First-principles data

| formula | symmetry | system | functional | remark | result | expt. |
|---|---|---|---|---|---|---|
| Mg₅Si₃Sr₂ | Cmm2, #35 | potassium-for-strontium substitution (12-fold site), substituted fraction x = 1/6 | r²SCAN | - | lattice constant a 6.373 Å; lattice constant b 6.384 Å; lattice constant c 11.90 Å; mean distance from the doped site to its 12 nearest neighbours 3.511 Å; change in volume per atom 0.695 % | - |
| Y2Hf4C3N3 | P2/m | - | r²SCAN | - | lattice constant a 5.721 Å; lattice constant b 3.308 Å; lattice constant c 8.215 Å; density 10.36 g/cm³; mean distance to the nearest neighbour 2.303 Å; β of the conventional cell 90.10 ° | - |
| Ba₂Ge₃PdZn₄ | C222, #21 | gallium-for-zinc substitution (site 1 of 3), substituted fraction x = 1/12 | PBEsol | - | lattice constant a 6.301 Å; lattice constant b 6.327 Å; lattice constant c 10.37 Å; mean distance from the doped site to its 4 nearest neighbours 2.629 Å; change in volume per atom 0.451 % | - |
| Ge₄LaNi₆ | P6̄m2, #187 | - | r²SCAN | - | lattice constant a 6.789 Å; lattice constant c 3.854 Å | - |
| Al₃As₃In₂P₂ | Cm, #8 | beryllium-for-aluminum substitution (next to 1 As and 3 P), substituted fraction x = 1/15 | r²SCAN | - | lattice constant a 13.43 Å; lattice constant b 4.046 Å; lattice constant c 9.950 Å; mean distance from the doped site to its 4 nearest neighbours 2.270 Å; change in volume per atom -1.044 % | - |
| Ga4P2AsSb | P2221 | C substituting for P (site 1 of 2), 1 in 8 | r²SCAN | - | lattice constant a 5.652 Å; lattice constant b 11.20 Å; lattice constant c 5.598 Å; mean distance from the doped site to its 4 nearest neighbours 2.041 Å; change in volume per atom -3.062 % | - |
| Co₃Si | Cmcm, #63 | - | PBEsol | - | lattice constant a 6.192 Å; lattice constant b 7.332 Å; lattice constant c 3.641 Å; density 8.232 g/cm³; mean distance to the nearest neighbour 2.312 Å; shortest distance between two atoms 2.297 Å | - |
| NdRu₂Si₂ | I4/mmm, #139 | lanthanum-for-neodymium substitution, substituted fraction x = 1/5 | PBEsol | - | lattice constant a 4.174 Å; lattice constant c 9.665 Å; mean distance from the doped site to its 18 nearest neighbours 3.252 Å; change in volume per atom 0.853 % | - |
| Pb₇S₄Se₃ | C2/m, #12 | phosphorus-for-selenium substitution (site 2 of 2), substituted fraction x = 1/9 | r²SCAN | - | lattice constant a 7.403 Å; lattice constant b 4.249 Å; lattice constant c 24.66 Å; mean distance from the doped site to its 6 nearest neighbours 2.909 Å; change in volume per atom -0.937 % | - |
| Hf2ZnSi | - | (010) film, about 9 Å thick (on the ordered crystal's own axes) | PBEsol | - | lattice constant a 5.297 Å; lattice constant b 7.538 Å; mean distance to the nearest neighbour 2.561 Å; height between the outermost atoms 7.755 Å | - |
| Ag3Cu7 | R-3m | Mn substituting for Cu (site 1 of 4), 14.3% Mn | r²SCAN | - | lattice constant a 2.726 Å; mean distance from the doped site to its 12 nearest neighbours 2.659 Å; change in volume per atom 2.683 % | - |
| Ta2V3W | R-3m | - | r²SCAN | - | lattice constant a 5.074 Å; lattice constant c 12.51 Å | - |
| cadmium oxide (CdO) | P6₃/mmc, #194 | - | HSE06 | - | lattice constant a 3.857 Å; lattice constant c 4.760 Å; density 6.954 g/cm³; mean distance to the nearest neighbour 2.227 Å; shortest distance between two atoms 2.227 Å | CdO (cubic, Fm-3m): density = 8150 kg/m³, or 8.15 g/cm³ (298 K) |
| K2PdF4 | P4/mmm | - | r²SCAN | - | lattice constant a 6.085 Å; lattice constant c 3.435 Å | - |
| Ir₃Ni | P4/mmm, #123 | - | r²SCAN | - | lattice constant a 2.704 Å; lattice constant c 7.276 Å | - |
| Nb₅Se₄ | I4/m, #87 | silver-for-niobium substitution (7-fold site), substituted fraction x = 1/15 | r²SCAN | - | lattice constant a 9.917 Å; lattice constant c 3.518 Å; mean distance from the doped site to its 7 nearest neighbours 2.780 Å; change in volume per atom 1.457 % | - |
| CsI₃Yb | Pnma, #62 | bromine-for-iodine substitution (4-fold site), substituted fraction x = 1/24 | HSE06 | doubtful | lattice constant a 8.847 Å; lattice constant b 12.28 Å; lattice constant c 8.634 Å; mean distance from the doped site to its 2 nearest neighbours 2.976 Å | - |
| ZrTi4S10 | P-3m1 | Se substituting for S (site 3 of 5), 1 in 30 | r²SCAN+D3(BJ) | - | lattice constant a 3.468 Å; lattice constant c 28.65 Å; mean distance from the doped site to its 3 nearest neighbours 2.559 Å; change in volume per atom 0.501 % | - |
| ScZrS | P4/nmm | - | r²SCAN | - | lattice constant a 3.632 Å; lattice constant c 9.207 Å; density 4.601 g/cm³; mean distance to the nearest neighbour 2.579 Å; shortest distance between two atoms 2.577 Å | - |
| Cd₆SSeTe₄ | Cm, #8 | - | PBEsol | - | lattice constant a 23.16 Å; lattice constant b 4.463 Å; lattice constant c 7.284 Å | - |
| BrCuH₆N₂ | C2/c, #15 | - | r²SCAN+D3(BJ) | - | lattice constant a 6.732 Å; lattice constant b 12.58 Å; lattice constant c 5.651 Å | a = 6.602, b = 12.879, c = 5.861 Å (single crystal, 100 K, single-crystal diffraction, on the paper's own axes) |
| GeOSc | P4/nmm, #129 | - | r²SCAN | - | lattice constant a 3.711 Å; lattice constant c 6.809 Å | - |
| Co₅CuGa₄ | P4/mmm, #123 | - | r²SCAN | doubtful | lattice constant a 2.889 Å; lattice constant c 13.85 Å; density 9.155 g/cm³; mean distance to the nearest neighbour 2.462 Å; shortest distance between two atoms 2.449 Å | - |
| indium antimonide-I | - | selenium-for-indium substitution, substituted fraction x = 1/16 | r²SCAN | - | lattice constant a 6.580 Å; mean distance from the doped site to its 4 nearest neighbours 2.875 Å; change in volume per atom 1.041 % | - |
| Ba₄GaGe₇ | P6̄m2, #187 | - | r²SCAN | doubtful: the k-mesh, or the interpolation on it, may be too coarse | lattice constant a 8.847 Å; lattice constant c 4.967 Å; mean distance from Ga to its 3 nearest neighbours 2.526 Å; mean distance from Ge to its 3 nearest neighbours 2.558 Å | - |
| CoNi₂Si₄Ti₂ | P3m1, #156 | - | r²SCAN | - | lattice constant a 3.854 Å; lattice constant c 9.609 Å | - |
| La₂MgY | I4̄m2, #119 | - | r²SCAN | - | lattice constant a 5.033 Å; lattice constant c 10.28 Å; density 4.987 g/cm³; mean distance to the nearest neighbour 3.559 Å; shortest distance between two atoms 3.559 Å | - |
| Ba₂ClN | R3̄m, #166 | oxygen-for-chlorine substitution, with 25% oxygen | r²SCAN | - | lattice constant a 4.109 Å; lattice constant c 22.06 Å; mean distance from the doped site to its 6 nearest neighbours 3.112 Å; change in volume per atom -1.792 % | - |
| SeSr₆Te₅ | C2/m, #12 | chlorine-for-tellurium substitution (site 1 of 3), substituted fraction x = 1/15 | r²SCAN | - | lattice constant a 8.097 Å; lattice constant b 13.99 Å; lattice constant c 8.096 Å; mean distance from the doped site to its 6 nearest neighbours 3.355 Å; change in volume per atom -1.507 % | - |
| α-zinc phosphide | - | selenium-for-phosphorus substitution (site 2 of 3), substituted fraction x = 1/16 | r²SCAN | - | lattice constant a 8.075 Å; lattice constant c 11.31 Å; mean distance from the doped site to its 4 nearest neighbours 2.473 Å; change in volume per atom 0.878 % | - |
| AuMn₃N | Pm3̄m, #221 | arsenic-for-nitrogen substitution, substituted fraction x = 1/8 | r²SCAN | not the ground state | lattice constant a 4.087 Å; mean distance from the doped site to its 6 nearest neighbours 2.226 Å; change in volume per atom 5.166 % | - |
| Al₂CMo₃ | P4₁32, #213 | - | r²SCAN | - | lattice constant a 6.853 Å; density 7.303 g/cm³; mean distance to the nearest neighbour 2.284 Å; shortest distance between two atoms 2.150 Å | a = 6.863 Å (β-Mn type, polycrystal) |